According to r2SCAN+rVV10, ZrAl$_2$Ge (I4/mmm) has an electronic density of states near the Fermi level (within about 0.2 eV) of 0.377 states/eV per atom and an average electron speed at the Fermi level of 5.393 10⁵ m/s.

According to SG4, ordered ZnSe$_{0.5}$Te$_{0.5}$ (P3m1) (remark: doubtful) has a mean clamped-ion dielectric constant of 8.373 and a mean long-wavelength refractive index of 2.894.

At the HSE06 level, ZrZnGa (F$\bar{4}$3m) (remark: doubtful: it includes the strain energy of another functional's geometry) shows a heat of formation of -0.2 eV atom⁻¹.

At the HSE06 level, CuPt (P4/nmm) (remark: without LO-TO splitting) shows a highest Γ-point phonon frequency of 238 1/cm.

According to HSE06, ZrTiGe$_2$O$_8$ (Immm) (at 2.5 GPa) has a longest O–X distance (X = first-shell neighbor) of 2.061 Å and a volumetric change of -1.045 %.

According to r2SCAN, RbHgBiF$_6$ (P312) has a heat of formation of -2.3 eV atom⁻¹.

According to PBEsol, Al4SnSiTe2 (I-4) (remark: without LO-TO splitting) has a highest Γ-point phonon frequency of 425 1/cm.

At the r2SCAN level, V$_3$AuCu (I4mm) (remark: doubtful) shows a c-axis resistivity–mean free path product of 16.86 10⁻¹⁶ Ω m².

At the LDA level, ordered Mg$_{0.5}$Zn$_{0.5}$Y (P4/mmm) shows an electronic density of states near the Fermi level (within about 0.2 eV) of 1.091 states/eV per atom and an average electron speed at the Fermi level of 2.026 10⁵ m/s.

According to r2SCAN, MoFe$_2$ScN (P4/mmm) has a magnetic moment per atom of 0.0 Bohr magnetons per atom.

According to TM, TiNbWRu (Pmmm) has a theoretical band-gap energy of 0.0 eV.

At the SevenNet-0+D3(BJ) (machine-learned potential) level, Sr2ZnTe2F2 (P-4m2) (+2.4% biaxial strain in the (100) plane) shows an atomic volume of 24 Å³/atom.

At the TPSSh level, CaV$_2$O$_6$ (C2/m) (+1% uniaxial strain along [001]) shows a theoretical minimum direct band gap of 3.932 eV.

At the LDA level, NiWP2 (P63/mmc) shows an atomic volume of 13 Å³/atom.

According to HSE06, AuAg$_3$ (Pmm2) has an electronic density of states near the Fermi level (within about 0.2 eV) of 0.215 states/eV per atom and an average electron speed at the Fermi level of 12.86 10⁵ m/s.

As measured, SrAl2B2O7 (R32) has a volume of 13.84 Å³/atom (diffraction). At the r2SCAN level, SrAl$_2$B$_2$O$_7$ (R32) shows an atomic volume of 14 Å³/atom.